Calculated properties

rock-salt ZrC; DFT (PBEsol); volume: 12.7 Å³/atom; vs experiment: volume = 12.98 Å³/atom (298 K, diffraction)
ilmenite-type NaBiO₃; PBE+D3; formation enthalpy: -1.18 eV per atom
Ba₄HfZrTi₂O₁₂ (No. 139), biaxially strained by +1% in the (001) plane; DFT (PBE); theoretical band-gap energy: 2.29 eV
Zn₄SSe₂Te (No. 38); DFT-LDA; volume: 22.2 Å³/atom
2H-GaSb, uniaxially strained by -1.5% along [0001]; DFT (PBEsol) (remark: without LO-TO splitting); highest Γ-point phonon frequency: 224 cm-1; vs experiment: GaSb (F-43m): highest zone-centre phonon = 226 cm⁻¹ (by Raman scattering, on a bulk sample)
Pt₂La (No. 227), cell parameters taken from Mg₂La; DFT (PBEsol) (remark: doubtful); average DOS within approximately ±0.2 eV of the Fermi level: 0.539 states/eV per atom
YPt2InSb (P4/nmm); PET-MAD-S 1.6 (machine-learned potential); formation enthalpy: -0.74 eV per atom
NiFe (P-6m2); DFT (PBE); average DOS within approximately ±0.2 eV of the Fermi level: 0.887 states/eV per atom; average Fermi velocity: 3.263 10⁵ m/s; spin polarization near the Fermi level: -45.38 %; maximum local spin moment: 2.438 μB; vs experiment: Fe0.5Ni0.5 (alloy, Fm-3m): ordered moment = 2.54 μB (single crystal, for Fe, 300 K, disordered, neutron scattering)
Nb3CoPd2Ge3 (Amm2); SevenNet-0 (machine-learned potential); K_0: 154 GPa
α-Sc; DFT (PBE); K_0: 54 GPa; vs experiment: bulk modulus = 56.6 GPa (α, close-packed hexagonal, 300 K)
BaSnSO6 (F-43m); r2SCAN meta-GGA; lowest ω_opt(Γ) (< 0 if imaginary): -136.1 cm-1
Al₅P₄As (No. 44); DFT (PBE) (remark: doubtful); electron effective mass: 0.33 m_0